Computed values

According to MS2, fluorite-type H$_2$La has an average volume per atom of 14.9 Å³ per atom. Experimentally, H2La (Fm-3m) has a volume of 15.17 Å³/atom (diffraction).
According to rev-vdW-DF2, Heusler AlHfNi$_2$ (Fm$\bar{3}$m) has an average volume per atom of 13.9 Å³ per atom.
At the B3LYP level, rock salt AgBr (Fm$\bar{3}$m) shows an average volume per atom of 26.5 Å³ per atom. In experiments on AgBr (Fm-3m), the volume is 24.07 Å³/atom (diffraction).
According to revPBE, B$_2$CaO$_8$Si$_2$ (Pnma) has an average volume per atom of 11.1 Å³ per atom. When it is measured, the volume is 10.45 Å³/atom (298 K, diffraction).
According to MS2, trigonal F$_6$Li$_2$Zr has an average volume per atom of 11.0 Å³ per atom. Experimentally, it has a volume of 11.09 Å³/atom (diffraction).
At the DFT (r2SCAN) level, orthorhombic BeN$_2$Si shows an average volume per atom of 8.3 Å³ per atom. As measured, BeN2Si (Pna21) has a volume of 8.36 Å³/atom (diffraction).
At the PET-OMATPES (a learned potential that was trained on r2SCAN), at its own relaxed structure and not DFT's level, Ge$_3$Mo$_5$ (P6$_3$/mcm) shows an average volume per atom of 15.2 Å³ per atom.
At the DFT (PBE) level, D0a NbNi$_3$ shows an average volume per atom of 12.4 Å³ per atom. In the lab, it shows a volume of 12.32 Å³/atom (diffraction).
At the r2SCANh level, GeK$_4$P$_4$S$_{12}$ (C2/c) shows an average volume per atom of 26.8 Å³ per atom. As measured, it has a volume of 25.91 Å³/atom (293 K, diffraction).
According to PET-OMATPES (a learned potential that was trained on r2SCAN), at its own relaxed structure and not DFT's, AlB2-type B$_2$V (P6/mmm) has an average volume per atom of 7.8 Å³ per atom. Experiment gives B2V (P6/mmm) a volume of 7.93 Å³/atom (295 K, diffraction).
According to r2SCAN-L, cuprostibite (Cu$_2$Sb) has an average volume per atom of 16.5 Å³ per atom. In the lab, it shows a volume of 16.28 Å³/atom (diffraction).
At the DFT (PBEsol) level, GaZr$_2$ (I4/mcm) shows an average volume per atom of 19.7 Å³ per atom. As measured, it has a volume of 20.39 Å³/atom (diffraction).
According to r2SCAN+D4, half-Heusler DyNiSb has an average volume per atom of 20.7 Å³ per atom. Experimentally, it has a volume of 20.92 Å³/atom (diffraction).
At the PBE+D3 level, InSb2S4Cl (C2/m) shows an average volume per atom of 23.8 Å³ per atom. Experimentally, it has a volume of 24.32 Å³/atom (293 K, diffraction).
According to PBE+D3, CuRb$_2$S$_4$V (Fddd) has an average volume per atom of 25.7 Å³ per atom. Experimentally, it has a volume of 26.55 Å³/atom (293 K, diffraction).
According to HSE06+D3, A15 Ti3Ir (Pm-3n) has an average volume per atom of 14.8 Å³ per atom. Experimentally, Ti3Ir (Pm-3n) has a volume of 15.64 Å³/atom (diffraction).